Simulation summary

## MgYPdAu intermetallic (F-43m)
DFT-LDA results
remark: without LO-TO splitting
ω_max(Γ): 231 cm^-1

## zinc gallium hafnium nitride (ZnGa₂HfN₄) (I-42m)
r2SCAN meta-GGA results
formation energy from the elements: -0.82 eV/atom

## lithium silver gallium sulfide (LiAgGa₂S₄) (I-42m), under biaxial strain of +1.2% in the (001) plane
evGW0@r2SCAN results
theoretical minimum vertical band gap: 2.940 eV

## francium potassium tantalum oxide (FrK₂TaO₄) (I-42m)
PET-MAD-S 1.6 (machine-learned potential) results
lowest zone-center optical phonon frequency (negative if imaginary): 49.95 cm^-1

## Sr2ZnO2Cl2 (C2/m)
GGA-PBEsol results
low-frequency dielectric constant: 12.2

## Cd2SSe (I41/amd), -0.75% biaxial strain in the (001) plane
GGA-PBEsol results
average volume per atom: 20.8 Å³ per atom

## 3R-moly disulfide (R3m)
PBEsol+DMFT results
largest long-lived d-shell local moment in the paramagnetic state: 0.064 μ_B
maximum equal-time d-shell moment: 1.727 μ_B

## ordered Ta₀.₂₅Nb₀.₇₅CoGe (P-43m)
PBEsol+DMFT results
largest long-lived d-shell local moment in the paramagnetic state: 0.042 μ_B
maximum equal-time d-shell moment: 1.717 μ_B

## Sr2Au2ZnSi5 (Amm2), -1% uniaxial strain along [100]
HSE06 hybrid DFT results
electronic density of states near the Fermi level (within about 0.2 eV): 0.324 states/eV per atom

## FePd₃ intermetallic (I4/mmm)
EAM (force field) results
remark: without LO-TO splitting
ω_max(Γ): 229 cm^-1

## ordered Sc₀.₅Ga₀.₅N (P4/nmm), in the unit cell of ScInN₂
M06-SX results
theoretical minimum vertical band gap: 2.188 eV

## CuAuSn intermetallic (F-43m)
SevenNet-0 (machine-learned potential) results
remark: without LO-TO splitting
ω_max(Γ): 132 cm^-1

## ordered Hg₀.₂₅Zn₀.₅Cd₀.₂₅S₀.₂₅Se₀.₇₅ (Cm), under biaxial strain of -1.5% in the (001) plane
r2SCAN meta-GGA results
remark: without LO-TO splitting
ω_max(Γ): 276 cm^-1

## calcium magnesium antimonide (CaMg₂Sb₂) (P-3m1), at 8 GPa
GGA-PBEsol results
average volume per atom: 24.2 Å³ per atom
experimental value: CaMg2Sb2 (P-3m1) at ambient pressure: volume = 28.51 Å³/atom (diffraction)

## La₄N₂Te₃ (C2/c), in the unit cell of La₄N₂Se₃
GGA-PBEsol results
lowest zone-center optical phonon frequency (negative if imaginary): 61.82 cm^-1

## ordered TaVSi₂Sb₀.₅P₁.₅ (I4mm)
LAK results
remark: doubtful: it includes the strain energy of another functional's geometry
mixing energy relative to TaVSi₂Sb₂ and TaVSi₂P₂ in the P4mm structure: 91.50 meV/atom

## wurtzite gallium monoarsenide
GGA-PBEsol results
single-crystal elastic constant C33: 154.7 GPa
single-crystal elastic constant C44: 34.70 GPa
Poisson's ratio (Voigt–Reuss–Hill average): 0.245
Vickers hardness HV from an empirical formula: 6.460 GPa
longitudinal acoustic velocity (polycrystalline average): 4.888 km s⁻¹
transverse wave speed cT in a polycrystalline solid: 2.842 km s⁻¹
experimental value: GaAs (F-43m): Poisson's ratio = 0.25, Knoop hardness = 750 kgf/mm² (50 g load), longitudinal speed of sound = 5.2 km/s (293 K), transverse speed of sound = 3.35 km/s (single crystal, 300 K, piezoelectrically active shear mode)

## In₄B₂P₃As₃ (P3m1), at 4 GPa
HSE06 hybrid DFT results
average volume per atom: 21.0 Å³ per atom

## ZnWS4 (C2/c)
HSE06 hybrid DFT results
theoretical minimum vertical band gap: 0.356 eV

## Ruddlesden-Popper distrontium titanate, [100], [001] shear strain component = +3%
r2SCAN meta-GGA results
remark: without LO-TO splitting
ω_max(Γ): 565 cm^-1
experimental value: unstrained Sr2TiO4 (I4/mmm): highest zone-centre phonon = 578 cm⁻¹ (powder, Raman)

## Sr₂PtPd₃ intermetallic (R-3m), under biaxial strain of -0.8% in the (10-10) plane
GGA-PBEsol results
electronic density of states near the Fermi level (within about 0.2 eV): 0.551 states/eV per atom
energy relative to the unstrained structure: 1.356 meV/atom
mean in-plane stress σ∥ (positive = tensile): -1.435 GPa

## Mg₇Sn intermetallic (P-6m2)
r2SCAN meta-GGA results
electron-phonon resistivity at 300 K: 14.6 μΩ·cm

## Pt₂NiGa intermetallic (P4/mmm)
HSE12s results
theoretical energy gap: 0.00 eV

## Zr₂ZnGa₅ intermetallic (Cmmm)
GGA-PBEsol results
electronic density of states near the Fermi level (within about 0.2 eV): 0.467 states/eV per atom
shear modulus (VRH average): 74.40 GPa
Young's modulus (Voigt–Reuss–Hill average): 181.9 GPa
Poisson's ratio (Voigt–Reuss–Hill average): 0.222
longitudinal acoustic velocity (polycrystalline average): 5.324 km s⁻¹
transverse wave speed cT in a polycrystalline solid: 3.181 km s⁻¹